First-principles data

tetragonal NiCuN (No. 129), at a pressure of 12 GPa
functional: r2SCAN meta-GGA
atomic volume: 9 Å³ per atom

hexagonal CuSc4C2S (No. 187)
functional: r2SCAN meta-GGA
formation energy from the elements: -1.0 eV/atom

tetragonal LuRu2P2 (No. 139)
functional: r2SCAN meta-GGA
atomic volume: 15 Å³ per atom

hexagonal BaAuGe (No. 194)
functional: DFT (PBEsol)
formation energy from the elements: -0.7 eV/atom

monoclinic Sr4CdHgAs4 (No. 8)
functional: HSE06 hybrid DFT
atomic volume: 29 Å³ per atom

HfZrO4 (P-4m2)
functional: HSE06 hybrid DFT
computed smallest valence-to-conduction band gap at the same k-point: 5.816 eV

InGaZnO4 (Imma)
functional: r2SCAN meta-GGA
atomic volume: 12 Å³ per atom

rhombohedral Lu2TeH4 (No. 166)
functional: MACE-MPA-0 (machine-learned potential)
Hill-averaged shear modulus G_H: 55.23 GPa
Young's modulus (Voigt–Reuss–Hill average): 134.3 GPa
elastic constant C11: 149.5 GPa
elastic constant C12: 32.33 GPa
elastic constant C13: 40.44 GPa
elastic constant C33: 190.9 GPa

monoclinic TaW2CN2 (No. 5), at a pressure of 5 GPa
functional: r2SCAN meta-GGA
atomic volume: 10 Å³ per atom

orthorhombic Zr6Cr3CuIr2 (No. 65)
functional: TM
remark: doubtful: it includes the strain energy of another functional's geometry
formation energy from the elements: -0.2 eV/atom

rhombohedral HfInSeS (No. 160)
functional: DFT (PBEsol)
atomic volume: 23 Å³ per atom

orthorhombic CsCuSe (No. 63)
functional: optPBE-vdW
remark: without LO-TO splitting
highest-frequency Γ mode without LO–TO splitting: 310 cm^-1

orthorhombic ordered Mg0.25Zn0.75O (No. 65)
functional: DFT-LDA
computed band gap: 1.7 eV
expt.: Mg0.25Zn0.75O (alloy, wurtzite, P63mc): band gap 3.8 eV (film, 300 K, optical absorption)

tetragonal WMo8 (No. 139), under biaxial strain of +2.4% in the (100) plane
functional: r2SCAN+SOC
D(E) averaged from about 0.2 eV below to about 0.2 eV above E_F: 0.557 states/eV per atom

tetragonal Sr2Na2NiO2Se2 (No. 139)
functional: r2SCAN meta-GGA
D(E) averaged from about 0.2 eV below to about 0.2 eV above E_F: 0.207 states/eV per atom
spin polarisation in the vicinity of the Fermi level: -77.94 %
largest atomic spin magnetic moment: 1.572 μ_B

trigonal Y3PdZn2 (No. 164)
functional: DFT (PBEsol)
K_0: 78 GPa

monoclinic LaLuNb2O8 (No. 8), under biaxial strain of +1% in the (001) plane
functional: DFT (PBEsol)
atomic volume: 13 Å³ per atom

Ti2ZnNi3Al2 (P-4m2)
functional: MACE-MPA-0 (machine-learned potential)
remark: without LO-TO splitting
highest-frequency Γ mode without LO–TO splitting: 300 cm^-1

orthorhombic Hg3S2Se (No. 36)
functional: PET-OMat-S+D3(BJ) (machine-learned potential)
formation energy from the elements: -0.2 eV/atom

rhombohedral Cs3Rb2CuSb2 (No. 166)
functional: HSE06 hybrid DFT
computed band gap: 1.6 eV

antiperovskite Ca3SnO
functional: RPA@r2SCAN
formation energy from the elements: -1.8 eV/atom

PtIn2 (Fm-3m), +2.25% uniaxial strain along [110]
functional: DFT (PBEsol)
atomic volume: 22 Å³ per atom
expt.: unstrained PtIn2 (Fm-3m): volume 21.37 Å³/atom (diffraction)

tetragonal HfO2 (No. 137)
functional: r2SCAN meta-GGA
atomic volume: 11 Å³ per atom
expt.: HfO2 (P21/c): volume 11.53 Å³/atom (diffraction)

orthorhombic SnO2 (No. 72), at a pressure of 6 GPa
functional: rVV10
lowest optical-branch frequency at the BZ center (negative for an imaginary mode): 88.42 cm^-1